DFT results

* cesium rubidium lanthanum fluoride (Cs2RbLaF6) (space group #225): r²SCAN ΔEf -3.50 eV atom⁻¹
* intermetallic AuPd4 (space group #139): PET-OMat-S (machine-learned potential) ΔEf -0.03 eV atom⁻¹
* copper thallium selenide (Cu2TlSe2) (space group #139): AM05 (remark: doubtful: it includes the strain energy of another functional's geometry) ΔEf -0.18 eV atom⁻¹; vs measured: formation enthalpy -118.6 kJ/mol (298 K, EMF of cells with a Cu+ solid electrolyte)
* zirconium cobalt arsenide (Zr2CoAs2) (space group #194): LDA ΔEf -1.05 eV atom⁻¹
* rubidium lanthanum indium telluride (Rb2LaInTe4) (space group #10): MS1 ΔEf -1.07 eV atom⁻¹
* tin platinum selenide (Sn2PtSe6) (space group #12): r²SCAN+rVV10 ΔEf -0.46 eV atom⁻¹
* titanium silicide (Ti3Si) (space group #223): PET-OMat-S (machine-learned potential) ΔEf -0.45 eV atom⁻¹
* intermetallic AuCo2Sn2 (space group #51): TM (remark: doubtful: it includes the strain energy of another functional's geometry) ΔEf -0.16 eV atom⁻¹